trigonal W2TiS2Se4 (P3m1, no. 156) (-3.6% uniaxial strain along [11-20], other dimensions held) was studied in LDA, where its calculated bandgap equals 0.0 eV. tetragonal TaMnAl2 intermetallic (P4/mmm, no. 123) was studied in HSE06 (remark: doubtful: it relaxed to a cell whose proportions differ from the given one's by over 8%), where its cell volume per atom equals 16 A^3/atom. fergusonite YNbO4 (C2/c) (-2.25% biaxial strain in the (010) plane) was studied in PBEsol, where its ΔE vs. the undeformed cell equals 14.18 meV/atom and its direction-averaged in-plane stress σip (positive for tension) equals -8.414 GPa. Within HSE06, monoclinic PdPt2Ni8 intermetallic (C2/m, no. 12) (remark: doubtful: it includes the strain energy of another functional's geometry) is found to have a formation energy from the elements of -0.2 eV atom⁻¹. GeSc2S4 (I-4m2) was studied in r2SCAN, where its mass density equals 3.346 g/cm^3, its avg. NN distance rNN equals 2.556 Å, its lattice constant a equals 5.248 Å, its lattice constant c equals 10.48 Å and its average distance from the Sc site to its 6 nearest neighbors equals 2.598 Å. orthorhombic InVO4 (+2% biaxial strain in the (001) plane) was studied in HSE06+BSE, where its binding energy of the first direct exciton equals 1.192 eV, its energy of the lowest optically active exciton equals 3.863 eV and its refractive index at 589 nm including excitonic effects equals 2.072. A sheet of InGa2TeSe2 (+3% uniaxial strain in its plane, at right angles to a shortest lattice vector) was studied in SCAN, where its harmonic mean of the directional hole effective masses equals 0.250 m_e. Within PBEsol, tetragonal Sc4CoCu3 intermetallic (P4/mmm, no. 123) (-1.2% biaxial strain in the (001) plane) is found to have a cell volume per atom of 16 A^3/atom. Within mBEEF, monoclinic Ga2Se3S2 (Cm, no. 8) is found to have a me* of 0.27 m_e. Fe2Pd3Pt2Ni (Amm2) (-4.5% uniaxial strain along [010]) was studied in MACE-MPA-0 (machine-learned potential), where its cell volume per atom equals 14 A^3/atom. orthorhombic bismuth sulfide (Bi2S3) (Pccn, no. 56) (+0.8% biaxial strain in the (001) plane) was studied in r2SCAN, where its first-shell Bi bond distance (max.) equals 3.581 Å and its strain perpendicular to the (001) plane equals -0.089 %. Within SCAN+rVV10, hexagonal gallium aluminum telluride (GaAlTe2) (P-6m2, no. 187) is found to have a me* of 0.40 m_e. Within MACE-MPA-0 (machine-learned potential), cubic Zr2FeRh intermetallic (Fm-3m, no. 225) is found to have a θD from elastic constants of 285.0 K. C14 TiCr2 (-1% biaxial strain in the (0001) plane) was studied in r2SCAN+rVV10, where its cell volume per atom equals 13 A^3/atom. Experimentally, unstrained TiCr2 (P63/mmc) has a volume of 14.05 Å³/atom (diffraction). Within r2SCAN, tetragonal BaCuPS4 (I-4, no. 82) (remark: doubtful) is found to have a harmonic mean of the directional hole effective masses of 3.368 m_e. Within r2SCAN, cubic niobium aluminum fluoride (NbAlF3) (Pm-3m, no. 221) is found to have a formation energy from the elements of -1.6 eV atom⁻¹. Within HSE12s, tetragonal TiIr2Ga intermetallic (I4/mmm, no. 139) is found to have a calculated bandgap of 0.0 eV. Within PBEsol+DMFT, rhombohedral Hf3NbC2N2 (R-3m, no. 166) is found to have a largest paramagnetic-state d-shell local moment at long times of 0.062 Bohr magnetons, a maximum instantaneous local moment of a d shell of 1.657 Bohr magnetons and a mass enhancement m*/m of 1.021. Within HSE06, monoclinic Ba2La2Cu2Se3S3 (Pm, no. 6) (+4.5% biaxial strain in the (001) plane, other dimensions held) is found to have a calculated minimum direct band gap of 1.958 eV, a ΔE vs. the undeformed cell of 35.42 meV/atom and a direction-averaged in-plane stress σip (positive for tension) of 4.019 GPa. Within r2SCAN, tetragonal Cr2Pt3 intermetallic (I4/mmm, no. 139) (remark: doubtful: it relaxed to a cell whose proportions differ from the given one's by over 8%) is found to have a formation energy from the elements of -0.3 eV atom⁻¹. Within LDA, tetragonal potassium manganese sulfide (KMn2S2) (I4/mmm, no. 139) (remark: doubtful: the result may owe much to the strain of another method's geometry) is found to have a max. atomic spin moment ms of 1.965 Bohr magnetons. Within PET-MAD-S 1.6 (machine-learned potential), trigonal In6P4AsSb (P3m1, no. 156) is found to have a cell volume per atom of 28 A^3/atom. Within HISS, triclinic AlGaP2Te4Se4 (P1, no. 1) (+1% uniaxial strain along [100]) (remark: doubtful) is found to have a harmonic mean of the directional hole effective masses of 0.527 m_e. monoclinic zinc bromide (ZnBr3) (C2, no. 5) was studied in vdW-DF2 (remark: doubtful: it relaxed to a cell whose proportions differ from the given one's by over 8%; without LO-TO splitting), where its top zone-centre optical mode equals 194 cm^-1. tetragonal Ta5W4Mo intermetallic (P4/mmm, no. 123) (-1.5% uniaxial strain along [110]) was studied in r2SCAN+SOC, where its density of states N(E) averaged over approximately EF ± 0.2 eV equals 0.679 states/eV per atom. Within HSE06, hexagonal Sb2O3 (P6_3mc, no. 186) (at 8 GPa) is found to have a calculated bandgap of 1.4 eV. In experiments on Sb2O3 (Fd-3m) at ambient pressure, the optical gap is 4.0 eV (roughly, for indirect transitions, at an unstated temperature, by optical measurements). Within HSE06, trigonal rubidium lithium molybdenum oxide (RbLiMoO4) (P31c, no. 159) (+1% biaxial strain in the (0001) plane, other dimensions held) (remark: doubtful) is found to have a harmonic mean of the directional hole effective masses of 3.875 m_e. Within MACE-MPA-0 (machine-learned potential), hexagonal BaAgBi intermetallic (P6_3/mmc, no. 194) (+1.5% biaxial strain in the (11-20) plane) is found to have a ΔE vs. the undeformed cell of 2.526 meV/atom and a direction-averaged in-plane stress σip (positive for tension) of 0.779 GPa. C4H12F4O2Se2Pb2 (P-1) (at 4.5 GPa) was studied in HSE06, where its calculated minimum direct band gap equals 5.176 eV and its harmonic mean of the directional hole effective masses equals 3.422 m_e. monoclinic Ge2Sn7C3 (Cm, no. 8) was studied in optB88-vdW (remark: doubtful: it includes the strain energy of another functional's geometry), where its formation energy from the elements equals 0.6 eV atom⁻¹. tetragonal cesium sodium niobium oxide (CsNa2NbO4) (I-42m, no. 121) was studied in PBEsol, where its static dielectric constant ε0 equals 7. Within CAM-B3LYP, rhombohedral beryllium mercury zinc selenide (BeHgZn2Se4) (R3m, no. 160) is found to have a calculated bandgap of 4.4 eV.